Simulation summary

Within r2SCAN, trigonal FeW4N6 (P-3m1) is found to have a density of 12.54 g/cm³, an energy above competing phases of 207 meV/atom, a cohesive energy of 6.24 eV/atom and a states at Fermi level of 0.31 per eV per atom.

Within r2SCAN, ScPt2Al (Fm-3m) is found to have a bulk modulus of 169 GPa.

tetragonal W2Co5Al3 (I4/m) was studied in r2SCAN, where its density equals 9.95 g/cm³, its energy above competing phases equals 35 meV/atom, its cohesive energy equals 5.32 eV/atom and its states at Fermi level equals 0.27 per eV per atom.

Within r2SCAN, rhombohedral Li4B3N3Se2 (R32) is found to have a volume of 14 Å³ per atom.

Within r2SCAN, ZnMoO4 (F-43m) is found to have a net magnetic moment of 0.0 μB per atom.

Within r2SCAN+U, monoclinic CuCoMnF6 (C2) is found to have a density of 4.56 g/cm³ and an energy above competing phases of 58 meV/atom.

Within r2SCAN+rVV10, hexagonal Zr5Sb3 (P63/mcm) (spin-unpolarized) is found to have a formation energy of -0.8 eV per atom.

Within r2SCAN+rVV10, triclinic Rb3PbCr2O4 (P1) (remark: the magnetic order is undecided) is found to have a largest atomic moment of 2.39 μB, a magnetisation of 0.08 T, a size of the spin polarisation at Fermi level of 92 % and a lead of parallel spins over the best other order of -12 meV per magnetic atom.

Within r2SCAN+D4, trigonal silver(I) iodide (P3m1) is found to have a volume of 30 Å³ per atom. Experiment gives AgI (P6mm) a volume of 34.45 Å³/atom (diffraction).

Within PBE, CeOs2Si2 (I4/mmm) is found to have a formation energy of -0.7 eV per atom.

LuCo3B2 (P6/mmm) was studied in r2SCAN, where its shear modulus equals 144.8 GPa and its Young's modulus equals 357 GPa.

Within r2SCAN, orthorhombic ThIrGe (Amm2) is found to have a density of 12.68 g/cm³, an energy above competing phases of 19 meV/atom, a cohesive energy of 6.60 eV/atom and a states at Fermi level of 0.81 per eV per atom.